Calculated properties

* LaMgGa in No. 187: PBEsol computed band gap 0.0 eV
* Co2NiSi6 in No. 139, under biaxial strain of +2% in the (100) plane: LDA computed band gap 0.0 eV
* Mg2PbZn3Te6 in P3m1, on the lattice of Mg2HgZn3Te6: HSE06@PBE computed band gap 1.6 eV
* ordered GaSe0.5S0.5, 2D sheet: HSE06@PBE computed band gap 2.9 eV
* BAlN2 in No. 156: PBE computed band gap 3.8 eV
* cubic diamond (C), ε_[110] = -1%, uniaxial: LDA computed band gap 4.0 eV; vs experiment: unstrained C (diamond, Fd-3m): band gap = 5.5 eV (bulk)
* Al2InGaSe6 in No. 146, under 6 GPa pressure: HSE06@PBE computed band gap 1.4 eV
* Ca4CSeI2 in No. 12: revPBE computed band gap 0.9 eV
* WS2 in No. 194, under 2 GPa pressure: HSE06 computed band gap 1.2 eV; vs experiment: WS2 (P63/mmc) at ambient pressure: band gap = 1.3 eV (approximate)
* TaWCo6 in No. 187, ε_[11-20] = +2.4%, uniaxial: optB88-vdW computed band gap 0.0 eV
* CdI2-type HfSe2: rSCAN computed band gap 0.6 eV; vs experiment: band gap = 1.13 eV (n-type)
* AuIn3 in No. 136: PBEsol computed band gap 0.0 eV
* Mg5In in No. 189, (0001)-plane biaxial strain: +2.4%, cell clamped out of plane: PBE computed band gap 0.0 eV
* cubic perovskite CsMgF3: HSE03 computed band gap 8.8 eV
* YSc2InN4 in No. 25: HSEsol computed band gap 1.7 eV
* TaMoC2 in No. 166: SCAN computed band gap 0.0 eV
* Ba2YNbO6 in Fm-3m, +0.5% biaxial strain in the (111) plane: HSE06@PBE computed band gap 4.8 eV; vs experiment: unstrained Ba2YNbO6 (Fm-3m): band gap = 3.8 eV (powder, diffuse reflectance)
* GaAlN2 in P3m1, -0.5% biaxial strain in the (0001) plane: r2SCAN computed band gap 3.2 eV
* CdZnSeTe in No. 160: PBE computed band gap 0.8 eV
* In5Al3P7As in Cm, +3% biaxial strain in the (001) plane, other dimensions held: GLLB-SC computed band gap 2.0 eV
* Pb2SnZrO6 in P4/mmm: HSE06@PBE computed band gap 3.6 eV
* LiRuIn2 in No. 225: WC computed band gap 0.0 eV
* rock-salt SrS in No. 225, under biaxial strain of +1.2% in the (110) plane: PBEsol computed band gap 2.3 eV; vs experiment: unstrained SrS (Fm-3m): band gap = 4.1 eV
* ordered Ga0.5Al0.5As in No. 156: GW (G0W0 from PBE) computed band gap 1.3 eV
* Y3CdAlS7 in P63, +1.5% biaxial strain in the (0001) plane: PBEsol computed band gap 2.2 eV
* RuCoPdSi6 in I4mm: PBE computed band gap 0.0 eV
* cubic perovskite BaGeO3 in Pm-3m: PBEsol computed band gap 0.0 eV
* SrGaGeH in No. 156, (10-10)-plane biaxial strain: +2%, cell clamped out of plane: PBE+rVV10L (remark: doubtful: the gap is so narrow that the bands may be crossed or inverted) computed band gap 0.1 eV
* Ti3Hf2C2N3 in No. 160, under biaxial strain of +1.2% in the (0001) plane: PBE computed band gap 0.0 eV
* CsFeS2 in Immm, +3% biaxial strain in the (001) plane: B3LYP computed band gap 2.8 eV
* Cu2SnPAs in No. 99: PBE computed band gap 0.0 eV
* TiSiC2 in No. 156, in the unit cell of HfSiC2: PBE computed band gap 1.0 eV